DFT results

As measured, MgMoO4 (C2/m) has a formation enthalpy of -1400 kJ/mol, or -2.419 eV/atom (298 K, Kubaschewski's thermochemical tables). With r2SCAN meta-GGA, we obtain for β-magnesium molybdate a formation energy from the elements of -2.49 eV/atom.
Calculations on Ta$_{5}$TiC$_{5}$Si (space group Cm, #8) with r2SCAN+D3(BJ)-ATM+SOC (remark: doubtful: it includes the strain energy of another functional's geometry) yield a formation energy from the elements of -0.63 eV/atom.